DFT results

MgAg2GeS4 (#40)
functional: DFT-PBEsol
formation energy: -0.5 eV/atom

ScSbSTe2 (#160), two-dimensional (2D) nanosheet, 1 layer thick
functional: DFT (LDA)
remark: doubtful
electron affinity: 3.4 eV

NiTi2HfSi4 (#6)
functional: MS2
remark: doubtful: it includes the strain energy of another functional's geometry
formation energy: -0.4 eV/atom

(1 1 0)-oriented thortveitite-type Lu2Si2O7 surface, t_film = 10.6 Å
functional: DFT-PBEsol
computed smallest direct gap: 4.085 eV
experiment: bulk Lu2Si2O7 (C2/m): optical gap = 7.15 eV (10 K, exciton peak in synchrotron VUV luminescence excitation)